Relaxed structures from a DFT study of interstitial F in ZrSiO4 (I41/amd)

They can include metastable forms and reference structures, such as a clean host or a free molecule. Learned potentials proposed many of the starting structures, and made any amorphous part.

A periodic cell (FO64Si16Zr16, charge +3), relaxed in HSE06 with forces of up to 0.22 eV/Å left:
97
Lattice="6.6226 -6.6226 5.988 6.6226 6.6226 5.988 -6.6226 -6.6226 5.988" pbc="T T T"
O -1.201 -1.665 2.612
O 1.225 -1.671 2.671
Si -0.013 -1.647 3.743
Zr 3.371 1.656 3.747
O 3.304 -2.829 4.149
O 3.331 -0.416 4.191
O -0.019 -2.855 4.828
O 0.016 -0.418 4.802
Zr 0.012 -4.943 5.251
Si 3.319 -1.641 5.256
O 2.133 -4.92 5.643
O 4.596 -4.703 5.591
O -4.516 -4.98 5.674
O -2.082 -4.97 5.666
O 2.135 1.651 5.683
O 4.568 1.681 5.67
O 2.113 -1.678 6.348
O 4.532 -1.685 6.337
O 4.704 -6.903 6.456
Si 3.381 -4.811 6.621
Si 3.351 1.621 6.741
Si -3.292 -4.947 6.751
Zr 0.01 -1.642 6.751
Zr 6.633 -1.625 6.753
Zr 6.776 4.834 6.773
O 6.651 -3.768 7.127
O 0.049 -6.163 7.155
O 0.046 -3.729 7.173
O 6.635 0.439 7.169
O 6.643 2.851 7.164
O 3.711 -6.384 7.352
F 6.85 -6.148 7.381
O -3.304 -6.156 7.841
O -3.279 -3.721 7.807
O 3.352 0.423 7.83
O 3.368 2.849 7.823
O 3.31 -3.88 7.904
Si 0.061 -4.952 8.239
Zr 3.313 -1.643 8.242
Zr -3.274 -8.244 8.275
Si 6.677 -4.809 8.334
Si 6.643 1.635 8.258
Zr 3.25 -8.44 8.352
O -1.2 -8.246 8.662
O 1.233 -8.23 8.681
O 5.407 -1.665 8.657
O 7.841 -1.66 8.653
O -1.209 -1.611 8.7
O 1.233 -1.618 8.695
O 1.294 -5.021 9.308
O 5.417 -4.963 9.306
O -1.152 -4.94 9.325
O 5.421 1.66 9.322
O 7.858 1.678 9.32
O 7.884 -4.867 9.37
Si 0.003 -8.227 9.739
Si 6.623 -1.642 9.735
Zr 9.946 1.712 9.683
Si 0.014 -1.609 9.773
Zr 3.362 1.619 9.765
Zr 3.343 -4.883 9.877
O 3.333 -7.044 10.085
O 9.905 -2.881 10.138
O 3.305 -9.484 10.191
O 3.327 -2.843 10.186
O 3.329 -0.427 10.163
O 9.873 -0.406 10.162
O 0.049 -9.453 10.794
O -0.011 -7.037 10.829
O 0.04 -2.854 10.839
O 6.617 -2.857 10.815
O 6.645 -0.424 10.811
O 0.03 -0.423 10.913
Zr 0.068 -11.483 11.108
Si 9.727 -1.66 11.13
Si 3.326 -8.218 11.234
Zr 0.024 -4.981 11.226
Si 3.347 -1.622 11.248
Zr 6.677 -4.957 11.272
O 2.124 -4.93 11.68
O 4.553 -4.939 11.676
O 11.096 -1.652 12.239
O 2.108 -8.214 12.301
O 4.541 -8.222 12.305
O 8.701 -1.697 12.346
O 2.135 -1.635 12.334
O 4.545 -1.618 12.325
Zr 6.596 -1.633 12.722
Si 3.343 -4.938 12.759
O 6.671 -6.17 13.137
O 6.662 -3.726 13.147
O 3.338 -6.152 13.823
O 3.337 -3.714 13.816
Zr 3.329 -8.255 14.19
Si 6.663 -4.952 14.2
O 5.454 -4.96 15.282
O 7.882 -4.931 15.286

A periodic cell (FO64Si16Zr16, charge +2, net moment 1 μB), relaxed in HSE06:
97
Lattice="6.6226 -6.6226 5.988 6.6226 6.6226 5.988 -6.6226 -6.6226 5.988" pbc="T T T"
O -1.214 -1.709 2.725
O 1.211 -1.705 2.722
Si -0.001 -1.658 3.801
Zr 3.323 1.67 3.773
O 3.353 -2.864 4.183
O 3.33 -0.428 4.169
O -0.002 -0.418 4.834
O 0.001 -2.875 4.86
Si 3.333 -1.639 5.25
Zr -0.003 -4.981 5.288
O -4.604 -4.97 5.695
O -2.143 -4.977 5.674
O 2.136 -4.972 5.678
O 4.596 -4.957 5.693
O 2.102 1.657 5.697
O 4.543 1.654 5.691
O 2.11 -1.631 6.309
O 4.55 -1.634 6.334
Zr 0.002 -1.675 6.689
Si -3.357 -4.963 6.754
Si 3.353 -4.963 6.756
Zr 6.625 -1.599 6.789
Si 3.321 1.659 6.766
Zr 6.616 4.746 6.929
O -0.015 -3.78 7.135
O 0 -6.19 7.173
O 6.623 -3.776 7.15
O 6.623 0.41 7.202
O 6.623 2.785 7.208
F 6.61 -6.229 7.58
O -3.369 -6.173 7.838
O 3.367 -6.174 7.838
O -3.352 -3.743 7.824
O 3.357 -3.745 7.827
O 3.35 2.88 7.837
O 3.303 0.446 7.85
Si -0.003 -4.971 8.237
Zr 3.337 -1.663 8.235
Zr -3.298 -8.269 8.255
Zr 3.292 -8.271 8.258
Si 6.623 1.585 8.308
Si 6.62 -4.811 8.373
O -1.218 -8.226 8.645
O 1.213 -8.231 8.648
O 1.245 -1.906 8.563
O -1.23 -1.849 8.596
O 5.413 -1.663 8.683
O 7.834 -1.661 8.684
O -1.211 -4.923 9.322
O 1.208 -4.919 9.319
O 5.394 -4.857 9.387
O 7.849 -4.866 9.382
O 5.405 1.628 9.36
O 7.84 1.629 9.361
Si 0.017 -2.016 9.553
Si -0.003 -8.15 9.697
Zr 3.298 -4.953 9.763
Si 6.623 -1.652 9.765
Zr 3.318 1.668 9.75
Zr 9.926 1.664 9.754
O 0.115 -0.394 10.143
O 3.276 -9.486 10.177
O 3.294 -7.051 10.161
O 3.284 -2.867 10.183
O 9.96 -2.866 10.18
O 3.213 -0.441 10.163
O 10.023 -0.44 10.172
O -0.01 -9.33 10.818
O 0.002 -6.98 10.802
O 6.623 -2.856 10.845
O 6.62 -0.436 10.834
O -0.004 -2.846 10.895
Zr 0.002 -11.258 11.13
Si 3.294 -8.262 11.243
Zr -0.001 -4.993 11.246
Zr 6.621 -4.943 11.295
Si 9.971 -1.652 11.257
Si 3.264 -1.648 11.254
O -0.046 -0.226 11.404
O 2.078 -4.965 11.68
O 4.519 -4.977 11.687
O 2.074 -8.261 12.323
O 4.515 -8.254 12.309
O 11.195 -1.658 12.345
O 2.034 -1.646 12.334
O 4.489 -1.634 12.321
O 8.745 -1.64 12.323
Zr 6.62 -1.643 12.714
Si 3.301 -4.966 12.755
O 6.608 -3.739 13.135
O 6.639 -6.202 13.219
O 3.311 -6.178 13.84
O 3.28 -3.743 13.825
Zr 3.29 -8.283 14.23
Si 6.627 -4.933 14.224
O 5.416 -4.863 15.31
O 7.84 -4.802 15.3

A periodic cell (FO64Si16Zr16, charge +1), relaxed in HSE06 with forces of up to 0.19 eV/Å left:
97
Lattice="6.6226 -6.6226 5.988 6.6226 6.6226 5.988 -6.6226 -6.6226 5.988" pbc="T T T"
O -1.215 -1.682 2.71
O 1.207 -1.714 2.704
Si 0 -1.656 3.787
Zr 3.329 1.672 3.776
O 3.333 -2.858 4.164
O 3.32 -0.424 4.17
O 0.009 -0.417 4.826
O -0.01 -2.869 4.856
Si 3.331 -1.644 5.241
Zr -0.01 -4.97 5.273
O -4.579 -4.982 5.69
O -2.13 -4.973 5.672
O 2.098 -4.959 5.687
O 4.536 -4.875 5.673
O 2.107 1.677 5.697
O 4.543 1.651 5.686
O 2.11 -1.645 6.298
O 4.545 -1.643 6.326
Zr 0.014 -1.665 6.716
Si -3.342 -4.957 6.755
Si 3.328 -4.948 6.753
Zr 6.632 -1.639 6.761
Si 3.324 1.659 6.765
Zr 6.587 4.799 6.868
O -0.039 -3.764 7.148
O 6.628 -3.803 7.132
O -0.01 -6.181 7.171
O 6.627 0.403 7.19
O 6.616 2.8 7.178
F 6.71 -6.224 7.587
O -3.357 -6.163 7.843
O 3.356 -6.176 7.822
O -3.32 -3.736 7.826
O 3.33 -3.748 7.845
O 3.305 0.438 7.836
O 3.344 2.866 7.85
Zr -3.314 -8.271 8.248
Si -0.007 -4.962 8.239
Zr 3.34 -1.663 8.23
Zr 3.28 -8.285 8.265
Si 6.625 1.598 8.28
Si 6.637 -4.808 8.369
O 1.255 -1.868 8.551
O 1.201 -8.258 8.661
O -1.228 -8.246 8.659
O -1.19 -1.669 8.665
O 5.427 -1.685 8.664
O 7.845 -1.67 8.682
O -1.21 -4.947 9.329
O 1.208 -4.949 9.318
O 5.407 1.64 9.34
O 7.84 1.644 9.344
O 5.4 -4.882 9.371
O 7.857 -4.837 9.392
Si 0.08 -1.781 9.635
Si -0.013 -8.223 9.726
Zr 3.318 1.663 9.743
Zr 3.298 -4.956 9.759
Si 6.628 -1.651 9.757
Zr 9.926 1.665 9.761
O 3.294 -0.444 10.147
O 3.307 -9.488 10.185
O 3.302 -7.054 10.168
O 3.281 -2.871 10.189
O 9.961 -2.861 10.175
O 9.961 -0.434 10.203
O 0.517 -0.344 10.357
O -0.028 -9.426 10.819
O 0.003 -7.025 10.815
O 6.607 -2.853 10.843
O 6.608 -0.429 10.822
O 0.001 -2.827 10.854
Zr 0.009 -11.458 11.109
Zr 0.001 -4.984 11.232
Si 3.265 -1.641 11.249
Si 3.31 -8.265 11.253
Zr 6.624 -4.945 11.29
Si 9.937 -1.661 11.27
O 2.08 -4.97 11.675
O 4.519 -4.988 11.681
O 2.088 -8.271 12.326
O 4.527 -8.253 12.328
O 8.695 -1.651 12.32
O 2.04 -1.624 12.332
O 4.484 -1.631 12.325
O 11.103 -1.748 12.408
Zr 6.601 -1.639 12.726
Si 3.302 -4.971 12.753
O 6.573 -3.736 13.132
O 6.677 -6.182 13.184
O 3.303 -6.18 13.841
O 3.297 -3.748 13.819
Si 6.639 -4.936 14.214
Zr 3.323 -8.271 14.252
O 5.428 -4.955 15.3
O 7.861 -4.758 15.263
O 6.132 -6.917 17.358

A periodic cell (FO64Si16Zr16, net moment 1 μB), relaxed in HSE06 with forces of up to 0.16 eV/Å left:
97
Lattice="6.6226 -6.6226 5.988 6.6226 6.6226 5.988 -6.6226 -6.6226 5.988" pbc="T T T"
O -1.207 -1.677 2.665
O 1.229 -1.665 2.664
Si 0.01 -1.663 3.734
Zr 3.331 1.642 3.741
O 3.327 -2.873 4.15
O 3.33 -0.449 4.157
O 0.007 -2.886 4.806
O 0.008 -0.459 4.819
Zr -0.022 -4.952 5.194
Si 3.323 -1.666 5.236
O 4.55 -4.96 5.649
O -2.141 -4.881 5.595
O 2.141 -4.934 5.601
O -4.546 -4.983 5.659
O 2.1 1.643 5.661
O 4.531 1.634 5.662
O 2.101 -1.667 6.306
O 4.533 -1.673 6.323
Si -3.32 -4.961 6.719
Si 3.332 -4.975 6.723
Zr 0.013 -1.688 6.736
Zr 6.631 -1.672 6.745
Si 3.317 1.636 6.736
Zr 6.631 4.954 6.733
O -0.778 -6.168 7.145
O 0.063 -3.829 7.125
O 6.625 -6.197 7.16
O 6.628 -3.759 7.175
O 6.628 0.42 7.15
O 6.628 2.86 7.155
F 1.111 -6.227 7.381
O -3.29 -6.193 7.784
O 3.459 -6.188 7.808
O -3.313 -3.761 7.81
O 3.295 -3.767 7.811
O 3.309 0.419 7.812
O 3.331 2.848 7.817
Zr -3.302 -8.301 8.228
Zr 3.326 -8.295 8.23
Si 0.003 -5.034 8.226
Si 6.631 -4.981 8.239
Zr 3.322 -1.671 8.236
Si 6.629 1.638 8.219
O -1.2 -1.695 8.642
O 1.224 -1.676 8.649
O 1.217 -8.384 8.664
O -1.205 -8.344 8.662
O 7.849 -1.657 8.668
O 5.419 -1.648 8.678
O 5.425 -4.965 9.328
O 7.854 -4.992 9.308
O -1.197 -4.943 9.341
O 5.417 1.635 9.304
O 7.835 1.639 9.303
O 1.189 -4.935 9.369
Si 0.007 -8.331 9.743
Zr 3.316 -4.978 9.731
Si 0.01 -1.676 9.729
Zr 9.942 1.646 9.732
Zr 3.299 1.651 9.72
Si 6.64 -1.652 9.751
O 3.309 -9.496 10.137
O 3.302 -7.071 10.145
O 3.309 -2.886 10.14
O 9.951 -2.891 10.141
O 3.327 -0.452 10.163
O 9.945 -0.461 10.16
O -0.001 -9.527 10.833
O 0.009 -7.095 10.796
O 0.009 -2.872 10.823
O 6.637 -2.876 10.822
O 0.003 -0.452 10.796
O 6.66 -0.445 10.855
Zr -0.001 -11.611 11.231
Si 3.316 -8.289 11.223
Zr 0.008 -4.976 11.221
Zr 6.631 -4.991 11.217
Si 3.318 -1.68 11.226
Si 9.947 -1.686 11.228
O 4.536 -4.986 11.649
O 2.106 -4.985 11.655
O 2.104 -8.295 12.306
O 4.539 -8.296 12.294
O 2.103 -1.667 12.303
O 4.532 -1.738 12.301
O 8.737 -1.733 12.309
O 11.164 -1.681 12.301
Si 3.32 -4.987 12.727
Zr 6.627 -1.714 12.743
O 6.63 -6.213 13.14
O 6.617 -3.783 13.131
O 3.324 -6.205 13.802
O 3.311 -3.772 13.806
Zr 3.319 -8.292 14.222
Si 6.624 -4.998 14.215
O 5.411 -4.989 15.289
O 7.839 -4.982 15.288

A periodic cell (FO64Si16Zr16, charge -1), relaxed in HSE06 with forces of up to 0.15 eV/Å left:
97
Lattice="6.6226 -6.6226 5.988 6.6226 6.6226 5.988 -6.6226 -6.6226 5.988" pbc="T T T"
O -1.236 -1.666 2.652
O 1.205 -1.661 2.662
Si -0.025 -1.654 3.728
Zr 3.314 1.632 3.729
O 3.304 -2.88 4.163
O 3.318 -0.454 4.152
O -0.015 -2.867 4.814
O -0.013 -0.434 4.805
Zr -0.037 -4.96 5.249
Si 3.304 -1.662 5.238
O -2.148 -4.908 5.593
O 4.523 -4.937 5.618
O -4.559 -4.971 5.658
O 2.106 -4.988 5.703
O 2.109 1.65 5.653
O 4.537 1.629 5.668
O 2.083 -1.646 6.305
O 4.511 -1.639 6.329
Si -3.324 -4.973 6.711
Zr -0.003 -1.641 6.72
Si 3.318 1.66 6.739
Zr 6.603 4.958 6.747
Si 3.361 -4.963 6.754
Zr 6.61 -1.673 6.752
O -0.416 -6.093 7.103
O 6.625 -6.186 7.172
O 6.603 -3.759 7.183
O 0.015 -3.723 7.157
O 6.644 0.428 7.151
O 6.62 2.86 7.153
F 1.661 -6.891 7.46
O -3.323 -6.187 7.793
O -3.302 -3.759 7.78
O 3.285 -3.722 7.808
O 3.288 0.438 7.813
O 3.369 2.855 7.834
O 3.723 -6.09 7.867
Zr -3.301 -8.289 8.217
Zr 3.216 -8.232 8.188
Si -0.059 -4.963 8.212
Zr 3.304 -1.641 8.245
Si 6.63 1.645 8.231
Si 6.626 -4.972 8.254
O -1.21 -1.638 8.635
O -1.212 -8.263 8.667
O 7.843 -1.691 8.659
O 1.218 -1.647 8.659
O 5.412 -1.616 8.671
O 1.191 -8.684 8.757
O 1.198 -4.996 9.259
O 7.861 -4.969 9.306
O -1.222 -4.935 9.348
O 5.417 1.618 9.308
O 7.841 1.663 9.315
O 5.452 -4.906 9.373
Zr 3.341 -4.96 9.717
Si -0.004 -1.662 9.726
Si 6.633 -1.651 9.747
Zr 9.921 1.635 9.747
Zr 3.301 1.683 9.713
Si -0.022 -8.373 9.763
O 3.337 -9.483 10.138
O 3.22 -7.057 10.126
O 10.049 -2.91 10.062
O 3.317 -2.866 10.151
O 9.881 -0.484 10.168
O 3.314 -0.434 10.16
O 0.037 -7.105 10.788
O -0.004 -2.88 10.801
O 6.582 -2.861 10.815
O -0.016 -0.454 10.813
O 6.707 -0.435 10.826
O -0.119 -9.532 10.888
Zr -0.013 -11.613 11.235
Si 3.29 -8.273 11.206
Zr 0.004 -4.988 11.206
Zr 6.623 -4.939 11.24
Si 9.943 -1.754 11.19
Si 3.326 -1.653 11.237
O 2.083 -4.96 11.638
O 4.507 -5.006 11.646
O 8.732 -2.086 12.191
O 2.081 -8.311 12.294
O 4.512 -8.241 12.282
O 2.096 -1.661 12.303
O 4.538 -1.664 12.313
O 11.133 -1.638 12.287
Si 3.295 -4.978 12.723
Zr 6.71 -1.611 12.763
O 6.637 -6.184 13.14
O 6.557 -3.767 13.121
O 3.28 -6.196 13.803
O 3.303 -3.764 13.8
Zr 3.313 -8.296 14.201
Si 6.606 -4.963 14.214
O 5.387 -4.995 15.286
O 7.816 -4.97 15.3

A periodic cell (FO64Si16Zr16, charge +3), relaxed in DD-RSH-CAM with forces of up to 0.23 eV/Å left:
97
Lattice="6.6226 -6.6226 5.988 6.6226 6.6226 5.988 -6.6226 -6.6226 5.988" pbc="T T T"
O -1.195 -1.668 2.614
O 1.217 -1.668 2.668
Si -0.011 -1.648 3.742
Zr 3.369 1.654 3.748
O 3.307 -2.822 4.147
O 3.332 -0.422 4.19
O -0.018 -2.849 4.826
O 0.011 -0.428 4.802
Zr 0.009 -4.943 5.255
Si 3.32 -1.641 5.253
O 2.136 -4.92 5.64
O 4.593 -4.714 5.586
O -4.513 -4.978 5.674
O -2.091 -4.967 5.665
O 2.143 1.65 5.684
O 4.56 1.68 5.672
O 2.124 -1.677 6.346
O 4.524 -1.684 6.337
O 4.706 -6.902 6.467
Si 3.383 -4.82 6.613
Si -3.294 -4.947 6.748
Zr 0.018 -1.646 6.75
Si 3.351 1.622 6.743
Zr 6.63 -1.624 6.754
Zr 6.788 4.827 6.772
O 6.648 -3.777 7.13
O 0.055 -6.155 7.159
O 0.044 -3.738 7.174
O 6.635 0.445 7.167
O 6.644 2.845 7.164
O 3.717 -6.39 7.33
F 6.829 -6.143 7.4
O -3.306 -6.147 7.838
O -3.281 -3.731 7.807
O 3.35 0.431 7.832
O 3.367 2.843 7.823
O 3.316 -3.902 7.898
Si 0.06 -4.952 8.242
Zr 3.313 -1.637 8.239
Zr -3.272 -8.24 8.279
Si 6.676 -4.809 8.339
Si 6.64 1.634 8.255
Zr 3.245 -8.454 8.357
O -1.19 -8.245 8.661
O 1.229 -8.237 8.681
O 5.414 -1.664 8.657
O 7.833 -1.658 8.652
O -1.198 -1.609 8.7
O 1.226 -1.618 8.696
O 1.286 -5.013 9.311
O 5.422 -4.954 9.315
O -1.147 -4.942 9.325
O 5.43 1.661 9.322
O 7.848 1.674 9.317
O 7.88 -4.867 9.37
Si 0.006 -8.227 9.738
Si 6.622 -1.641 9.735
Zr 9.942 1.717 9.69
Si 0.016 -1.609 9.775
Zr 3.363 1.614 9.767
Zr 3.34 -4.868 9.885
O 3.335 -7.05 10.087
O 9.912 -2.873 10.14
O 3.31 -9.477 10.191
O 3.329 -2.833 10.184
O 3.328 -0.434 10.165
O 9.876 -0.414 10.16
O 0.046 -9.445 10.793
O -0.001 -7.043 10.826
O 0.034 -2.845 10.843
O 6.619 -2.847 10.814
O 6.645 -0.431 10.81
O 0.029 -0.428 10.913
Zr 0.068 -11.475 11.1
Si 9.729 -1.66 11.131
Si 3.327 -8.219 11.234
Zr 0.018 -4.982 11.222
Si 3.346 -1.621 11.249
Zr 6.682 -4.955 11.265
O 2.131 -4.929 11.683
O 4.546 -4.937 11.681
O 11.083 -1.63 12.24
O 2.118 -8.216 12.302
O 4.535 -8.22 12.304
O 8.703 -1.698 12.34
O 2.143 -1.639 12.335
O 4.537 -1.62 12.325
Zr 6.594 -1.63 12.719
Si 3.341 -4.937 12.761
O 6.668 -6.162 13.135
O 6.662 -3.734 13.141
O 3.338 -6.144 13.824
O 3.335 -3.723 13.821
Zr 3.332 -8.261 14.192
Si 6.665 -4.95 14.196
O 5.463 -4.957 15.276
O 7.874 -4.93 15.283

A periodic cell (FO64Si16Zr16, charge +2, net moment 1 μB), relaxed in DD-RSH-CAM with forces of up to 0.14 eV/Å left:
97
Lattice="6.6226 -6.6226 5.988 6.6226 6.6226 5.988 -6.6226 -6.6226 5.988" pbc="T T T"
O -1.204 -1.706 2.721
O 1.201 -1.703 2.72
Si -0.001 -1.657 3.801
Zr 3.322 1.671 3.771
O 3.352 -2.854 4.18
O 3.329 -0.436 4.169
O -0.001 -0.427 4.836
O 0.001 -2.866 4.86
Si 3.334 -1.64 5.249
Zr -0.004 -4.982 5.288
O -4.598 -4.961 5.697
O -2.152 -4.974 5.673
O 2.146 -4.971 5.676
O 4.59 -4.95 5.694
O 2.112 1.657 5.697
O 4.537 1.654 5.691
O 2.12 -1.634 6.31
O 4.544 -1.636 6.334
Zr 0.001 -1.677 6.687
Si -3.358 -4.961 6.754
Si 3.354 -4.96 6.754
Zr 6.626 -1.595 6.793
Si 3.323 1.659 6.766
Zr 6.617 4.732 6.931
O -0.012 -3.789 7.134
O 0 -6.183 7.171
O 6.622 -3.783 7.157
O 6.622 0.413 7.205
O 6.622 2.778 7.209
F 6.612 -6.214 7.586
O -3.371 -6.166 7.835
O 3.368 -6.165 7.836
O 3.355 -3.752 7.827
O -3.352 -3.75 7.825
O 3.306 0.453 7.85
O 3.348 2.871 7.838
Si -0.003 -4.973 8.235
Zr 3.336 -1.665 8.237
Zr -3.296 -8.268 8.251
Zr 3.291 -8.27 8.258
Si 6.623 1.584 8.308
Si 6.62 -4.814 8.377
O -1.21 -8.225 8.646
O 1.206 -8.228 8.647
O 1.235 -1.894 8.561
O -1.222 -1.845 8.592
O 5.421 -1.662 8.683
O 7.827 -1.661 8.685
O -1.204 -4.928 9.32
O 1.2 -4.924 9.317
O 5.401 -4.859 9.39
O 7.841 -4.866 9.387
O 5.413 1.628 9.359
O 7.831 1.628 9.361
Si 0.017 -2.008 9.551
Si -0.002 -8.151 9.697
Zr 3.299 -4.952 9.765
Si 6.623 -1.651 9.765
Zr 3.319 1.668 9.753
Zr 9.926 1.664 9.752
O 3.276 -9.477 10.173
O 3.294 -7.058 10.16
O 3.282 -2.861 10.182
O 9.96 -2.86 10.18
O 0.11 -0.402 10.162
O 3.217 -0.449 10.165
O 10.021 -0.449 10.174
O -0.008 -9.325 10.816
O 0.001 -6.985 10.798
O 6.623 -2.847 10.846
O 6.621 -0.444 10.835
O -0.004 -2.844 10.883
Zr 0.003 -11.246 11.13
Si 3.293 -8.262 11.241
Zr 0 -4.998 11.24
Zr 6.62 -4.941 11.298
Si 3.264 -1.65 11.254
Si 9.973 -1.654 11.258
O -0.044 -0.226 11.403
O 2.083 -4.966 11.681
O 4.51 -4.974 11.688
O 2.08 -8.261 12.322
O 4.505 -8.257 12.307
O 2.039 -1.652 12.331
O 11.19 -1.664 12.343
O 4.48 -1.637 12.322
O 8.755 -1.641 12.325
Zr 6.618 -1.642 12.713
Si 3.299 -4.966 12.757
O 6.612 -3.744 13.137
O 6.636 -6.19 13.215
O 3.31 -6.172 13.84
O 3.28 -3.751 13.827
Zr 3.292 -8.285 14.228
Si 6.626 -4.933 14.224
O 5.425 -4.866 15.313
O 7.831 -4.815 15.302

A periodic cell (FO64Si16Zr16, charge +1), relaxed in DD-RSH-CAM with forces of up to 0.22 eV/Å left:
97
Lattice="6.6226 -6.6226 5.988 6.6226 6.6226 5.988 -6.6226 -6.6226 5.988" pbc="T T T"
O -1.205 -1.693 2.709
O 1.199 -1.717 2.705
Si 0 -1.658 3.787
Zr 3.325 1.673 3.776
O 3.333 -2.851 4.163
O 3.322 -0.432 4.168
O 0.006 -0.426 4.825
O -0.007 -2.862 4.855
Si 3.33 -1.644 5.24
Zr -0.009 -4.97 5.274
O -4.575 -4.982 5.686
O -2.14 -4.971 5.674
O 2.11 -4.964 5.685
O 4.534 -4.88 5.67
O 2.113 1.669 5.699
O 4.535 1.653 5.686
O 2.117 -1.643 6.297
O 4.537 -1.646 6.324
Zr 0.012 -1.667 6.711
Si -3.347 -4.961 6.753
Si 3.332 -4.948 6.751
Zr 6.631 -1.637 6.761
Si 3.324 1.657 6.765
Zr 6.592 4.79 6.876
O -0.03 -3.773 7.149
O 6.628 -3.817 7.139
O -0.011 -6.173 7.172
O 6.626 0.406 7.19
O 6.618 2.789 7.177
F 6.684 -6.225 7.648
O -3.364 -6.158 7.841
O 3.361 -6.165 7.823
O 3.33 -3.754 7.841
O -3.328 -3.747 7.823
O 3.313 0.443 7.835
O 3.341 2.858 7.848
Zr -3.312 -8.269 8.246
Si -0.008 -4.963 8.241
Zr 3.335 -1.665 8.229
Zr 3.283 -8.282 8.258
Si 6.626 1.594 8.277
Si 6.632 -4.804 8.385
O 1.246 -1.851 8.547
O -1.19 -1.697 8.65
O 1.195 -8.251 8.658
O -1.219 -8.247 8.656
O 5.429 -1.684 8.664
O 7.837 -1.67 8.682
O -1.207 -4.945 9.326
O 1.2 -4.945 9.319
O 5.417 1.638 9.339
O 7.832 1.638 9.342
O 5.402 -4.86 9.389
O 7.848 -4.825 9.406
Si 0.072 -1.797 9.622
Si -0.012 -8.219 9.722
Zr 3.322 1.661 9.742
Zr 3.297 -4.953 9.761
Si 6.625 -1.649 9.754
Zr 9.927 1.663 9.763
O 3.292 -0.449 10.149
O 3.3 -9.481 10.178
O 3.304 -7.06 10.165
O 3.276 -2.861 10.186
O 9.957 -2.856 10.174
O 9.98 -0.444 10.201
O 0.473 -0.361 10.339
O -0.022 -9.411 10.817
O -0.001 -7.029 10.81
O -0.01 -2.82 10.849
O 6.608 -2.84 10.843
O 6.61 -0.434 10.819
Zr 0.013 -11.439 11.099
Si 3.308 -8.266 11.247
Zr -0.001 -4.989 11.23
Si 3.264 -1.64 11.247
Zr 6.621 -4.94 11.294
Si 9.942 -1.663 11.269
O 2.087 -4.969 11.676
O 4.509 -4.981 11.684
O 2.094 -8.272 12.321
O 4.517 -8.259 12.321
O 2.047 -1.633 12.33
O 4.477 -1.633 12.323
O 8.707 -1.644 12.317
O 11.106 -1.747 12.399
Zr 6.604 -1.636 12.721
Si 3.3 -4.971 12.755
O 6.584 -3.74 13.131
O 6.663 -6.174 13.181
O 3.304 -6.175 13.84
O 3.293 -3.756 13.822
Zr 3.32 -8.277 14.248
Si 6.638 -4.935 14.209
O 5.437 -4.947 15.298
O 7.854 -4.775 15.259
O 6.229 -6.877 17.434

A periodic cell (FO64Si16Zr16, net moment 1 μB), relaxed in DD-RSH-CAM with forces of up to 0.20 eV/Å left:
97
Lattice="6.6226 -6.6226 5.988 6.6226 6.6226 5.988 -6.6226 -6.6226 5.988" pbc="T T T"
O -1.2 -1.676 2.664
O 1.219 -1.667 2.663
Si 0.009 -1.664 3.733
Zr 3.337 1.642 3.74
O 3.323 -2.869 4.155
O 3.331 -0.458 4.154
O 0.006 -2.878 4.805
O 0.01 -0.468 4.819
Zr -0.022 -4.947 5.183
Si 3.323 -1.666 5.236
O 2.149 -4.953 5.607
O 4.545 -4.962 5.649
O -2.153 -4.89 5.59
O -4.543 -4.978 5.659
O 2.11 1.64 5.66
O 4.524 1.636 5.66
O 2.108 -1.667 6.306
O 4.525 -1.67 6.322
Si -3.323 -4.959 6.716
Si 3.335 -4.976 6.724
Zr 0.013 -1.692 6.739
Zr 6.632 -1.671 6.745
Si 3.319 1.636 6.734
Zr 6.628 4.956 6.729
O -0.801 -6.174 7.138
O 0.058 -3.852 7.122
O 6.627 -6.188 7.161
O 6.629 -3.765 7.176
O 6.63 0.427 7.151
O 6.63 2.854 7.154
F 1.093 -6.185 7.423
O -3.292 -6.184 7.781
O 3.452 -6.178 7.81
O -3.304 -3.768 7.808
O 3.301 -3.771 7.807
O 3.313 0.428 7.812
O 3.327 2.844 7.813
Zr -3.305 -8.305 8.228
Zr 3.325 -8.291 8.23
Si 0.023 -5.053 8.224
Si 6.634 -4.98 8.239
Zr 3.322 -1.671 8.236
Si 6.629 1.64 8.215
O -1.192 -1.696 8.642
O 1.216 -1.68 8.649
O 1.208 -8.372 8.661
O -1.199 -8.348 8.662
O 7.844 -1.655 8.67
O 5.427 -1.649 8.679
O -1.179 -4.962 9.338
O 5.437 -4.966 9.329
O 7.849 -4.99 9.309
O 5.424 1.641 9.3
O 7.827 1.642 9.302
O 1.189 -4.92 9.383
Si 0.006 -8.333 9.743
Zr 3.317 -4.978 9.73
Si 0.009 -1.678 9.729
Zr 9.943 1.643 9.735
Zr 3.297 1.652 9.719
Si 6.64 -1.65 9.751
O 3.308 -9.488 10.135
O 3.304 -7.079 10.147
O 3.314 -2.879 10.141
O 9.948 -2.885 10.147
O 3.322 -0.461 10.162
O 9.949 -0.471 10.155
O 0.001 -9.521 10.833
O 0.011 -7.104 10.795
O 0.004 -2.864 10.824
O 6.638 -2.865 10.823
O 0.004 -0.459 10.793
O 6.655 -0.451 10.853
Zr -0.002 -11.611 11.23
Si 3.315 -8.29 11.223
Zr 0.012 -4.973 11.217
Zr 6.634 -4.993 11.216
Si 3.315 -1.68 11.226
Si 9.945 -1.682 11.228
O 4.53 -4.984 11.649
O 2.117 -4.984 11.658
O 2.113 -8.295 12.307
O 4.531 -8.298 12.293
O 2.108 -1.669 12.303
O 4.521 -1.735 12.301
O 8.741 -1.708 12.309
O 11.154 -1.68 12.302
Si 3.324 -4.987 12.728
Zr 6.623 -1.728 12.742
O 6.63 -6.208 13.142
O 6.62 -3.793 13.131
O 3.324 -6.197 13.802
O 3.312 -3.78 13.807
Zr 3.32 -8.292 14.223
Si 6.623 -5 14.216
O 5.417 -4.989 15.288
O 7.833 -4.985 15.286
